According to DFT-PBEsol, Cd3ZnS2Se2 in No. 6 has a V/N of 24.8 Å3/atom.

At the MACE-MPA-0 (machine-learned potential) level, Li2TaNbO6 in No. 146 ((2,2) superlattice) shows a V/N of 11.0 Å3/atom.

According to DFT-PBEsol, cubic GaAs has a V/N of 23.2 Å3/atom. In experiments on it, the volume is 22.59 Å³/atom (diffraction).

According to PET-MAD-S 1.6 (machine-learned potential), Pb2SSe in No. 156 has a V/N of 28.7 Å3/atom.

According to DFT-r2SCAN, Li2BrCl in No. 164 ((3,3) superlattice) has a V/N of 18.6 Å3/atom.

According to WC, MnCoRu2O6 in R3 (1 + 1 superlattice) (remark: not the ground state) has a V/N of 9.8 Å3/atom.

At the DFT-PBEsol level, ZrN in No. 194 shows a V/N of 11.7 Å3/atom. When ZrN (Fm-3m) is measured, the volume is 11.99 Å³/atom (diffraction).

At the BLYP level, θ-TaN in No. 187 shows a V/N of 11.3 Å3/atom. Experimentally, it has a volume of 10.78 Å³/atom (diffraction).

At the MACE-MPA-0 (machine-learned potential) level, rhombohedral BiAlO3 shows a V/N of 11.6 Å3/atom.

According to SevenNet-0 (machine-learned potential), ZrRu3C in No. 221 has a V/N of 13.8 Å3/atom.

According to PET-OMat-S (machine-learned potential), bcc V has a V/N of 13.4 Å3/atom. Experimentally, it has a volume of 13.83 Å³/atom (diffraction).

According to MACE-MPA-0 (machine-learned potential), Hf2Mo2CN3 in No. 156 has a V/N of 11.3 Å3/atom.

At the DFT-PBE level, Pd in No. 225 shows a V/N of 15.3 Å3/atom. In experiments on Pd (Fm-3m), the volume is 14.75 Å³/atom (diffraction).

According to PBE+D3(BJ), ZnCdSeTe in No. 25 ((1,1) superlattice) has a V/N of 28.6 Å3/atom.

At the PBE+D3 level, In2AlGaN4 in Pm (2 + 2 superlattice) shows a V/N of 13.5 Å3/atom.

At the DFT-PBE level, Ni6GaGe in No. 123 ((1,1) superlattice) shows a V/N of 11.5 Å3/atom.

According to SevenNet-l3i5 (machine-learned potential), BaSrTiSnO6 in P4/mmm (2 + 2 superlattice) has a V/N of 13.5 Å3/atom.

At the PET-OMat-S (machine-learned potential) level, TiVSiGe in No. 47 ((2,2) superlattice) shows a V/N of 14.6 Å3/atom.

According to DFT-PBE, ScCdInC2 in No. 115 has a V/N of 17.3 Å3/atom.

At the PET-OMAD-S (machine-learned potential) level, BaSrPt2As2 in No. 187 ((4,4) superlattice) shows a V/N of 24.3 Å3/atom.

According to DFT-PBE, Al3Ga3P2As4 in No. 31 ((2,2) superlattice) has a V/N of 22.7 Å3/atom.

At the DFT-PBEsol level, Ga3PAsSb in No. 44 shows a V/N of 23.6 Å3/atom.

According to PET-OMat-S (machine-learned potential), Hf2ZrCBN in No. 7 ((2,2) superlattice) has a V/N of 12.9 Å3/atom.

According to SevenNet-0 (machine-learned potential), cubic SrTiO3 in No. 221 has a V/N of 12.3 Å3/atom. As measured, it has a volume of 11.91 Å³/atom (diffraction).